cubic Cu$_4$CoW (space group F$\bar{4}$3m) by PBEsol → average volume per atom 11.8 Å^3/atom
KP6 (space group Pm-3m) by HSE06 → average volume per atom 33.3 Å^3/atom
trigonal Hf$_3$S$_2$Se$_2$Te$_2$ (space group P3m1) by r2SCAN+D3(BJ) → average volume per atom 25.9 Å^3/atom
Ni$_2$SiO$_4$ spinel, (001)-plane biaxial strain: +2% by rigid-ion Morse (force field) → average volume per atom 9.7 Å^3/atom [experimental value: unstrained Ni2SiO4 (Fd-3m): volume = 9.30 Å³/atom (296 K, diffraction)]
ZrPtGe (space group Pnma) by PBEsol → average volume per atom 16.8 Å^3/atom [experimental value: volume = 16.91 Å³/atom (295 K, diffraction)]
orthorhombic ordered Hg$_{0.75}$Zn$_{0.25}$Se (space group Amm2) by PET-MAD-S 1.6 (machine-learned potential) → average volume per atom 27.9 Å^3/atom
rhombohedral Al$_2$NP (space group R3m), at a pressure of 8 GPa by WC → average volume per atom 14.1 Å^3/atom
hexagonal Al$_2$Sc$_2$BaO$_7$ (space group P6$_3$/m), at a pressure of 4.5 GPa by MACE-MPA-0 (machine-learned potential) → average volume per atom 13.4 Å^3/atom